Simulation summary

According to r²SCAN+rVV10, W2CCl2 (R-3m) has a theoretical energy band gap of 0.3 eV. According to DFT-PBE, B2H2MgTi (R3m, rhombohedral) has a magnetic moment per atom of 0.0 μ_B/atom. According to DFT-PBE, Bi3TiZr4 (Cmcm, orthorhombic) has a theoretical energy band gap of 0.0 eV. According to DFT-r2SCAN, BaCdPb (P63mc, hexagonal) has a K0 of 30 GPa. According to PBEsol+DMFT at 600 K with a fixed double counting, CoFeGe2Y (I-4m2, tetragonal) (double counting: fixed, kelvin: 600) has a percentage of magnetic-ion-derived states at the poorer edge of the DMFT gap Eg, reported as 0 if Eg is zero or set by a wide band of 0.0 %. As measured, CdGa2S4 (I-4) has a density of 4.03 g/cm³ (defect chalcopyrite). At the DFT-r2SCAN level, defect chalcopyrite cadmium gallium sulfide (I-4, tetragonal) shows a crystallographic density Dx of 3.95 g/cc and a formation energy with respect to competing phases of -34 meV per atom. At the r²SCAN+U level, LiCrPO4 (Pnma) shows a formation energy per atom of -2.4 eV atom⁻¹. According to G0W0 from r²SCAN, In2KNbS4 (I-42m, tetragonal) has an offset of the lowest direct bandgap above the fundamental bandgap in one-shot GW before excitonic corrections of 0.18 eV. According to rev-vdW-DF2, cyclooctasulfur monoxide (P-1, triclinic) has a formation energy per atom of -0.1 eV atom⁻¹. According to r²SCAN+rVV10, CuI6Zr (C2, monoclinic) has a maximum local magnetic moment of 0.35 μ_B, a spontaneous magnetization of 0.00 T and an energy of the lowest non-ferromagnetic order relative to the ferromagnetic state of -2 meV per magnetic atom. At the DFT-PBE level, GePtU (Pnma, orthorhombic) shows a formation energy per atom of -0.6 eV atom⁻¹. According to DFT-r2SCAN, HSn3Zr5 (P63/mcm, hexagonal) has an average volume per atom of 20 Å3/atom. At the DFT-r2SCAN level, Gd2N2H (Cm) shows an average volume per atom of 14 Å3/atom. At the DFT-r2SCAN level, dicesium sodium ferricyanide (P21/c, monoclinic) (remark: the magnetic order is undecided) shows a magnetic moment per atom of 0.1 μ_B/atom. At the DFT-r2SCAN level, Lu3SbF12 (Pm) shows a formation energy per atom of -3.9 eV atom⁻¹. As measured, SrY2O4 (Pnma) has a volume of 14.58 Å³/atom (diffraction). According to DFT-PBE, SrY2O4 (Cmcm) has an average volume per atom of 15 Å3/atom. According to DFT-r2SCAN, CCa3N2Te2 (C2/m, monoclinic) has a magnetic moment per atom of 0.0 μ_B/atom. At the r²SCANh level, H2K3PZn (Imm2, orthorhombic) shows an average volume per atom of 26 Å3/atom. At the r²SCAN+rVV10 level, HgLi2Sc2Te5 (R3m, rhombohedral) shows a formation energy per atom of -1.1 eV atom⁻¹. At the DFT-r2SCAN level, europium difluoride (Fm-3m, cubic) (remark: the magnetic order is undecided) shows a maximum local magnetic moment of 6.78 μ_B, a spontaneous magnetization of 1.67 T and an energy of the lowest non-ferromagnetic order relative to the ferromagnetic state of 1.3 meV per magnetic atom. At the DFT-PBE level, Cl2O2SmTm (Pmma, orthorhombic) shows an average volume per atom of 17 Å3/atom. According to DFT-r2SCAN, Zr2Cu7 (C2/m) has a magnetic moment per atom of 0.0 μ_B/atom. According to DFT-r2SCAN, MoMn2FeAs2 (P-4m2) has a crystallographic density Dx of 7.47 g/cc, an atomisation energy per atom of 3.99 eV atom⁻¹ and an electronic DOS g(EF) of 0.42 per eV per atom. As measured, Ni2ZrSn (Fm-3m) has a density of 8.82 g/cm³ (MnCu2Al type (Heusler), X-ray density, X-ray powder diffraction). At the DFT-r2SCAN level, Ni2ZrSn (Fm-3m) shows a crystallographic density Dx of 8.85 g/cc, a formation energy with respect to competing phases of 76 meV per atom, an atomisation energy per atom of 5.06 eV atom⁻¹ and an electronic DOS g(EF) of 0.51 per eV per atom.